Calculated properties

## cubic SrTiO3 (Pm-3m, no. 221), at 4.5 GPa
DFT-r2SCAN results
calculated minimum direct energy gap: 2.665 eV
experiment: SrTiO3 (cubic perovskite, Pm-3m) at ambient pressure: smallest direct gap = 3.77 eV (single crystal, 300 K, spectroscopic ellipsometry)

## Pb2LaNbO6 (Fm-3m)
MACE-MPA-0 (machine-learned potential) results
E_form: -2.23 eV per atom

## CuFeCoAu (Pmm2, no. 25), +1.6% biaxial strain in the (001) plane
EAM (force field) results
strain energy per atom: 1.832 meV atom⁻¹
half-trace of the in-plane stress tensor (compression negative): 1.482 GPa

## 2H delafossite CuAlO2, -4.5% uniaxial strain along [0001]
DFT-PBEsol results
remark: without LO-TO splitting
highest-frequency Γ mode without LO–TO splitting: 886 cm⁻¹
experiment: unstrained CuAlO2 (delafossite, R-3m): highest zone-centre phonon = 767 cm⁻¹ (powder, Raman spectroscopy)

## Fe3NiB2 (Fmm2), +1% biaxial strain in the (001) plane
DFT-PBEsol results
magnetic moment per atom: 0.96 μB/atom

## IrPd3 (P-6m2, no. 187), at 4 GPa
DFT (LDA) results
volume: 13.9 A^3/atom

## In2SeS (P-6m2)
PBE+D4 results
mh* (harmonic average over directions): 0.163 mₑ

## Sr3Cr2O5F2 (I4/mmm, no. 139)
PBE+U results
volume: 13.7 A^3/atom

## SiC (Amm2, no. 38), +2% biaxial strain in the (001) plane
DFT-PBEsol results
remark: without LO-TO splitting
highest-frequency Γ mode without LO–TO splitting: 861 cm⁻¹
experiment: unstrained SiC (3-layer polytype, F-43m): highest zone-centre phonon = 795 cm⁻¹ (Raman)

## fluorite TiO2 (Fm-3m, no. 225)
PBE0 results
calculated minimum direct energy gap: 4.134 eV
experiment: TiO2 (anatase, I41/amd): smallest direct gap = 3.5 eV

## Sr2HfTiO6 (Amm2, no. 38), -1% biaxial strain in the (001) plane
DFT-PBEsol results
a: 7.841 Å
b-axis length: 5.638 Å
unit-cell edge length c: 5.784 Å
volumetric mass density: 6.462 g/cm3
mean nearest-neighbour distance: 2.064 Å
shortest bond length from Ti to its first coordination sphere: 1.855 Å

## TaNbSe5 (Cmcm, no. 63), at 2 GPa
DFT-r2SCAN results
a: 9.607 Å
b-axis length: 11.42 Å
unit-cell edge length c: 9.621 Å
volumetric mass density: 4.208 g/cm3
mean nearest-neighbour distance: 2.409 Å
shortest bond length from Nb to its first coordination sphere: 2.364 Å

## Cd2Sn2AsP3 (Pc, no. 7)
PET-OMAD-S (machine-learned potential) results
Hill shear modulus: 26.55 GPa
Young's modulus E in the Hill approximation: 69.23 GPa
max. Γ phonon freq. (computed cell): 340.4 cm⁻¹
relative energy E_rel (reference: C2 ordering): 24.97 meV atom⁻¹
Poisson's ratio (Voigt–Reuss–Hill average): 0.304
longitudinal acoustic velocity (polycrystalline average): 4.313 km/s

## Cs2PdF6 (Fm-3m)
DFT-r2SCAN results
volume: 20.2 A^3/atom
experiment: volume = 20.25 Å³/atom (diffraction)

## Rb2Pd3Te4 (Fddd)
DFT-PBEsol results
mh* (harmonic average over directions): 0.638 mₑ

## GeTe, sheet, +2% biaxial strain in its plane
rSCAN results
calculated minimum direct energy gap: 1.142 eV